Simulation summary

- AsBiMg2Sb2Sr4 (space group Pm), constrained to the Ba4Mg2BiAsSb2 lattice: HSE06 theoretical band gap 1.28 eV
- InN4ScY2 (space group P4mm), +2% biaxial strain parallel to (001), zero out-of-plane strain: TASK theoretical band gap 1.46 eV
- zinc sulfide (ZnS) (space group R3m), +4.5% biaxial strain parallel to (0001), zero out-of-plane strain: PBEsol theoretical band gap 1.66 eV; vs lab value: unstrained ZnS (β, zincblende, F-43m): band gap 3.84 eV
- CsLu2O4Rb (space group P-6m2): HSE06 theoretical band gap 4.26 eV
- orthorhombic lanthanum scandate, +2.4% [010] uniaxial strain: DD-RSH-CAM theoretical band gap 7.32 eV; vs lab value: unstrained LaScO3 (Pnma): band gap 6.0 eV (onset of optical conductivity)
- Ti5Pt3 (space group Im-3m), on the lattice of Ti5Rh3: HSE06 theoretical band gap 0.00 eV
- Ag2ZnSiS3Se (space group Cm): DSH theoretical band gap 2.25 eV
- silver metaphosphate (AgPO3) (space group C2/m), constrained to the AgAsO3 lattice: r²SCAN+D4 theoretical band gap 1.13 eV
- Be4SeTe3 (space group Amm2): RS-DDH theoretical band gap 2.79 eV
- Cd2CsNaSb2 (space group P-3m1): sX-LDA (remark: doubtful: the gap is so narrow that the bands may be crossed or inverted) theoretical band gap 0.11 eV
- rock-salt strontium telluride (space group Fm-3m): GW (G₀W₀@r²SCAN) theoretical band gap 3.15 eV; vs lab value: smallest direct gap 3.6 eV (optical spectroscopy)
- Hf3SeTe2 (space group R32): LDA theoretical band gap 0.00 eV